DFT results

compound, symmetry, system, method, remark, result, expt.
CdZnAsI, R3m, -2% biaxial strain in the (0001) plane, GGA-PBEsol, without LO-TO splitting, highest zone-center phonon frequency 258 cm⁻¹, -
trigonal InGa₃P₃As, P3m1, -, r²SCAN, -, shear modulus (Hill average) 46.04 GPa; Young's modulus (Hill average) 115.6 GPa; elastic constant C11 144.3 GPa; elastic constant C12 51.27 GPa; elastic constant C13 36.14 GPa, -
Ge₄NH₄Br, -, two-dimensional structure, GGA-PBE, doubtful, electron affinity 3.14 eV, -
rhombohedral Zn₂SnSiO₆, R3, -, PW91, -, mean electron effective mass 0.27 electron masses, -
Zn2SSe, P-4m2, +1.5% biaxial strain in the (110) plane, GGA-PBE, -, mean electron effective mass 0.12 electron masses, -
B2 RuAl, Pm3̄m, pressurized to 4 GPa, r²SCAN, -, density of states within about 0.2 eV of the Fermi level 0.744 states/eV per atom; mean Fermi velocity 5.887 10⁵ m/s; melting point 2845 K, RuAl (Pm-3m) at ambient pressure: melting point 2306 K
monoclinic In₆P₅As, Cm, -, MACE-MPA-0 (machine-learned potential), -, bulk modulus 53 GPa, -
Mn4N, Pm-3m, -, WC, doubtful, density of states within about 0.2 eV of the Fermi level 0.958 states/eV per atom; spin polarisation near the Fermi level 60.04 %; largest spin moment on one atom 2.815 μB, "ordered moment 4 μB (for Mn, corner site)"
4H-SiC, -, "(0001) in-plane biaxial strain of +2.25%, no out-of-plane cell relaxation", DFT-LDA, -, lowest optical phonon at the zone centre (negative if imaginary) 191.1 cm⁻¹; mean electronic relative permittivity 7.190, "unstrained SiC (4H, P63mc): electronic permittivity 6.78 (along c)"
rhombohedral Li₇Ag₂N₃, R3̄m, -, PBE0@PBE, -, calculated smallest direct gap 2.894 eV, -
tetragonal NbP, I4₁md, -, PET-OMAD-S (machine-learned potential), -, lowest optical phonon at the zone centre (negative if imaginary) 170.1 cm⁻¹, -
monoclinic HfZrO₄, P2₁, (010) in-plane biaxial strain of +3%, MACE-MPA-0 (machine-learned potential), -, volume 12.1 Å³ per atom, -